{"compound": "B1 tantalum carbide", "method": "optB88-vdW", "atomic volume [Å3/atom]": 11.2, "expt.": "volume = 11.04 Å³/atom (diffraction)"}
{"compound": "KLiSe", "space_group": "P-6m2", "system": "on the lattice of KLiS", "method": "DSH", "calculated min. direct gap [eV]": 4.425}
{"compound": "TiCoNiAl", "space_group": "F-43m, cubic", "method": "LDA", "net magnetization [μ_B/atom]": 0.00}
{"compound": "PtNbSe4", "space_group": "P2/m, monoclinic", "system": "in the unit cell of ZrNbSe4", "method": "rVV10", "lowest optical phonon frequency at Γ (imaginary shown as negative) [cm⁻¹]": -120.3}
{"compound": "YPd2Al", "space_group": "R-3m, rhombohedral", "method": "PET-MAD-S 1.6 (machine-learned potential)", "remark": "without LO-TO splitting", "ω_max(Γ) [cm⁻¹]": 296}
{"compound": "Ta3WCo2", "space_group": "Fmm2, orthorhombic", "system": "+1.5% biaxial strain parallel to (001), zero out-of-plane strain", "method": "r2SCAN", "remark": "without LO-TO splitting", "ω_max(Γ) [cm⁻¹]": 331}
{"compound": "NaCl-type strontium oxide", "system": "applied [001]–[110] shear of +2.4%", "method": "rigid-ion Morse (force field)", "E(ε) − E(0) [meV atom⁻¹]": 0.870, "tangential stress [GPa]": 0.682}
{"compound": "IrSnTe4", "space_group": "C2/m, monoclinic", "system": "+4.5% [001] uniaxial strain, lateral dimensions fixed", "method": "PET-OMAD-S (machine-learned potential)", "remark": "without LO-TO splitting", "ω_max(Γ) [cm⁻¹]": 159}